Crystal, Symmetry, Case, experiment, Method, Remark, Result
NiZr2N2, I4/mmm, -, -, DFT-r2SCAN, -, crystallographic density D_x 7.41 g/cm3; E_compound − E_competing phases 2 meV/atom; energy of cohesion 6.68 eV/atom; N(E_F) 0.40 per eV per atom
Sc2Te3 (scandium(III) telluride), "Fddd, no. 70", Na dopant on a Sc site, -, a hydrogen-like model (on r2SCAN+rVV10's band mass), a hydrogen-like estimate, HSE06 defect acceptor level above the VBM 0.01 eV; HSE06 energy separation between the deepest defect level and the nearest band edge 0.03 eV
Cd2Nb2O7, Fd-3m, -, volume = 12.67 Å³/atom (diffraction), r2SCAN+rVV10, -, V/N 12.6 Å^3/atom
KLaSiS4, P2_1, -, -, DFT-r2SCAN, -, V/N 26.3 Å^3/atom
GaTi3N2, P63/mmc, (10-10) surface, -, DFT-PBEsol, -, specific surface energy 1.81 J/m²
ordered Hf0.5Ti0.5O2, P2_12_12, -, "HfTiO4 (orthorhombic alpha-PbO2 type, disordered, Pbcn): formation enthalpy = -2034 kJ/mol (powder, 298 K, oxide-melt solution calorimetry with tabulated oxide enthalpies)", DFT-r2SCAN, -, formation energy per atom -3.52 eV/atom
RhSiTe, Pbca, -, -, DFT-r2SCAN, -, formation energy per atom -0.56 eV/atom
Ga4V2O9, C2/m, -, -, DFT-HSE06, -, maximum local magnetic moment 1.52 μ_B; saturation magnetization 0.00 T; magnetic energy difference ΔE = E_other − E_FM (lowest-energy other order) -13 meV per magnetic atom